DFT results

DFT (r2SCAN) run on Sc4NS3 (space group Cmmm) finished: incompressibility = 119 GPa
DFT (r2SCAN) run on Fe6CoSi (space group R-3m) finished: incompressibility = 179 GPa
r2SCAN+rVV10 run on CuIn3Sb2Te2 (space group P-4m2) finished: incompressibility = 49 GPa
r2SCAN+rVV10 run on Hg3BeS4 (space group I-42m) finished: incompressibility = 70 GPa
r2SCAN+rVV10 run on Pd5ZnAl2 (space group Pbam) finished: incompressibility = 181 GPa
r2SCAN+U run on LiV(PO4)F (space group P-1) finished: incompressibility = 88 GPa
DFT (r2SCAN) run on Ca2Ge7O16 (space group P-4b2) finished: incompressibility = 124 GPa
DFT (r2SCAN) run on Sc2Co2Ni15 (space group P63/mmc) finished: incompressibility = 187 GPa
DFT (r2SCAN) run on Gd2ReO5 (space group P4/n) finished: incompressibility = 145 GPa
r2SCAN+rVV10 run on Ba6P3O (space group Cmc21) finished: incompressibility = 30 GPa
DFT (r2SCAN) run on CaPtZn2 (space group Pnma) finished: incompressibility = 86 GPa
r2SCAN+rVV10 run on La2InTe (space group Cmcm) finished: incompressibility = 56 GPa
DFT (r2SCAN) run on MoOF3 (space group P21/c) finished: incompressibility = 15 GPa
r2SCAN+U run on Rb2Tl2V2O7 (space group P-3m1) finished: incompressibility = 33 GPa
DFT (r2SCAN) run on monoclinic strontium orthosilicate finished: incompressibility = 92 GPa
DFT (r2SCAN) run on zirconium silicon sulfide (space group P4/nmm) finished: incompressibility = 133 GPa [lab value: bulk modulus = 141 GPa (tetragonal PbFCl-type, high-pressure synchrotron XRD)]
DFT (r2SCAN) run on CaHf5O11 (space group Cmcm) finished: incompressibility = 160 GPa
DFT (r2SCAN) run on Sr2Pd3As3 (space group Immm) finished: incompressibility = 84 GPa
DFT (r2SCAN) run on Fe13Co3 (space group Pm-3m) finished: incompressibility = 195 GPa
DFT (r2SCAN) run on PrTiN2 (space group Pmmn) finished: incompressibility = 177 GPa
r2SCAN+U run on Sr2V3O9 (space group Cc) finished: incompressibility = 90 GPa
DFT (r2SCAN) run on Sc2TaB6 (space group P6/mmm) finished: incompressibility = 237 GPa
DFT (r2SCAN) run on CrB-type HfAl finished: incompressibility = 124 GPa
r2SCAN+rVV10 run on Sr4LaTe5 (space group I4/mmm) finished: incompressibility = 41 GPa
DFT-PBEsol run on antiperovskite Cr3GaN (space group Pm-3m) finished: incompressibility = 262 GPa
DFT (r2SCAN) run on BaBAsO5 (space group P3121) finished: incompressibility = 84 GPa
r2SCAN+rVV10 run on YBi3S6 (space group P21/m) finished: incompressibility = 48 GPa
r2SCAN+rVV10 run on ZrSe2S (space group P21/m) finished: incompressibility = 41 GPa
DFT (r2SCAN) run on ScPtAl (space group P-62m) finished: incompressibility = 135 GPa
r2SCAN+rVV10 run on ZnN4H8Cl2 (space group C2/m) finished: incompressibility = 33 GPa
DFT (r2SCAN) run on TlTmTe2 (space group R-3m) finished: incompressibility = 35 GPa
DFT (r2SCAN) run on Mg2Ir2Ge (space group C2/c) finished: incompressibility = 117 GPa